DFT results

Compound	Symmetry	System	Functional	Remark	Result	lab value
Ag2Cu3	R-3m	-	PBEsol	-	DOS near E_F (about ±0.2 eV) 0.292 states/eV per atom; G_Hill 40.42 GPa; E_Hill 110.7 GPa; second-order elastic constant C11 206.7 GPa; second-order elastic constant C12 114.8 GPa; second-order elastic constant C13 99.93 GPa	-
Mg2RhAl3	R-3m	at 15 GPa	HSE03	-	DOS near E_F (about ±0.2 eV) 0.263 states/eV per atom	-
Al3LaPd4	C2/m	-	r2SCAN	-	DOS near E_F (about ±0.2 eV) 0.453 states/eV per atom	-
Mo8Nb	I4/mmm	-	PBEsol	-	DOS near E_F (about ±0.2 eV) 0.565 states/eV per atom; G_Hill 121.5 GPa; E_Hill 316.9 GPa; second-order elastic constant C11 481.1 GPa; second-order elastic constant C12 163.7 GPa; second-order elastic constant C13 163.5 GPa	-
Cu2La2PbSn	P-6m2	(0001) in-plane biaxial strain of -0.8%	LDA	-	DOS near E_F (about ±0.2 eV) 0.332 states/eV per atom; strain energy E_s 1.434 meV/atom; average in-plane normal stress (+ tensile, − compressive) -1.248 GPa	-
Hf4AlC2As	P-6m2	-	PBEsol	-	DOS near E_F (about ±0.2 eV) 0.433 states/eV per atom	-
Co3NbRu3Ta	P-4m2	-	WC	-	DOS near E_F (about ±0.2 eV) 1.115 states/eV per atom	-
D019 Fe3Ga	-	-	TM	-	DOS near E_F (about ±0.2 eV) 0.587 states/eV per atom; spin polarisation near the Fermi level -27.57 %; maximum site-projected spin moment 2.241 μ_B	Fe3Ga (Fm-3m): ordered moment = 2.5 μB (for Fe)
Mo3Nb4Ni2	P-3m1	at the lattice parameters of Nb4Mo3Ru2	r2SCAN	-	DOS near E_F (about ±0.2 eV) 1.146 states/eV per atom	-
W2Ru5	R-3m	+2.4% biaxial strain in the (0001) plane, other dimensions held	HSE06	-	DOS near E_F (about ±0.2 eV) 0.832 states/eV per atom; strain energy E_s 34.48 meV/atom; average in-plane normal stress (+ tensile, − compressive) 15.62 GPa	-
PdSeSnTe3	P3m1	(0001) in-plane biaxial strain of +0.75%	vdW-DF2	-	DOS near E_F (about ±0.2 eV) 0.439 states/eV per atom	-
HfZrPt2Pd4	P4/mmm	-	TPSS	-	DOS near E_F (about ±0.2 eV) 0.283 states/eV per atom	-
FeIrTa2V4	Pm	uniaxially strained by -0.5% along [010]	r2SCAN	-	DOS near E_F (about ±0.2 eV) 0.628 states/eV per atom; strain energy E_s 0.402 meV/atom; applied uniaxial stress (σ > 0 for tension) -2.064 GPa	-
AsBa4S3	Pm-3m	under biaxial strain of +3.6% in the (111) plane, other dimensions fixed	r2SCAN	-	DOS near E_F (about ±0.2 eV) 0.597 states/eV per atom; average in-plane normal stress (+ tensile, − compressive) 2.877 GPa	-
AlAsCaNi2	I-4m2	-	r2SCAN	-	DOS near E_F (about ±0.2 eV) 0.511 states/eV per atom	-
MgS4Sn3	R-3m	-	PBEsol	-	DOS near E_F (about ±0.2 eV) 0.042 states/eV per atom; G_Hill 31.09 GPa; E_Hill 80.34 GPa; second-order elastic constant C11 99.02 GPa; second-order elastic constant C12 38.42 GPa; second-order elastic constant C13 52.34 GPa	-
TiPdAu	I4mm	-1% uniaxial strain along [110]	r2SCAN+rVV10	-	DOS near E_F (about ±0.2 eV) 0.456 states/eV per atom; mean Fermi velocity ⟨v_F⟩ 4.111 10⁵ m/s	-
YMnCuAs2	I-4m2	-	PBEsol	not the ground state	DOS near E_F (about ±0.2 eV) 0.695 states/eV per atom; spin polarisation near the Fermi level -32.69 %; maximum site-projected spin moment 2.857 μ_B; magnetocrystalline anisotropy energy (positive for an easy axis) -0.050 meV/atom; K_MCA (> 0 for an easy axis) -0.475 MJ/m³; orbital magnetic moment of the most magnetic element 0.028 μ_B	-
Ag3In2	Fddd	-	r2SCAN	doubtful: the k-mesh, or the interpolation on it, may be too coarse	DOS near E_F (about ±0.2 eV) 0.286 states/eV per atom	-
ZrNb3C2P2	P3m1	-	HSE12s+SOC	-	DOS near E_F (about ±0.2 eV) 0.217 states/eV per atom	-
Bi2Cr2Ra	I4/mmm	(110) in-plane biaxial strain of -1%	PBEsol	-	DOS near E_F (about ±0.2 eV) 0.598 states/eV per atom; maximum site-projected spin moment 3.451 μ_B; strain energy E_s 1.288 meV/atom; average in-plane normal stress (+ tensile, − compressive) -0.659 GPa	-
Ta2N	P-31m	-1.5% biaxial strain in the (0001) plane	rSCAN	-	DOS near E_F (about ±0.2 eV) 0.327 states/eV per atom	-
Mg2Au2AsSb	P3m1	-	r2SCAN	-	DOS near E_F (about ±0.2 eV) 0.175 states/eV per atom	-
PtRh5	P-62m	at the lattice parameters of Pd5Pt	rVV10	-	DOS near E_F (about ±0.2 eV) 1.964 states/eV per atom	-